First-principles data

We ran r²SCAN on the (110) surface of TaMo3 [P4/mmm] and found that its WF is 4.57 eV.
When Mn5Si3 (P63/mcm) is measured, the ordered moment is 2.3 μB (for Mn, the largest of the sites' moments). When hexagonal Mn5Si3 is calculated with r²SCAN, the max. atomic moment is 3.25 Bohr magnetons, the magnetization is 1.62 T, the magnitude of the spin polarisation P at the Fermi energy is 8 % and the energy change from FM to the most stable non-FM ordering is 88 meV per magnetic atom.
When BaLaSe2 [R-3m, No. 166] (spin-orbit: if heavy) is calculated with r²SCAN, the r2SCAN square-wire resistivity ρ (w = 8 nm, T = 300 K, any SOC correction included) is 55.3 μΩ cm.
When AgBe3AlO5 [R-3m, No. 166] is calculated with r²SCAN, the elastic shear modulus is 90 GPa and the Young's modulus is 236 GPa.
When the (20-21) surface of AgTiS2 [P63/mmc] is calculated with GGA-PBEsol (remark: perhaps lowered by a distortion), the surface energy per unit area is 0.53 J/m².
When Tb4CoFeAlCrO12 [P-1, No. 2] (temperature: 300) is calculated with r²SCAN+rVV10, the Γ_4ph/Γ_total of heat-carrying phonons at 300 K (r2SCAN, BTE) is 4.7 % and the cutoff MFP giving half of the total lattice thermal conductivity at 300 K by the BTE with the r2SCAN meta-GGA is 77.7 nm.
We ran r²SCAN on FeCo3Ni4 [P4/mmm, No. 123] and found that its net magnetic moment μ is 1.40 Bohr magnetons per atom.
When the (100) surface of Si5C2N4 [Cmc21] is calculated with r²SCAN, the surface energy per unit area is 2.85 J/m².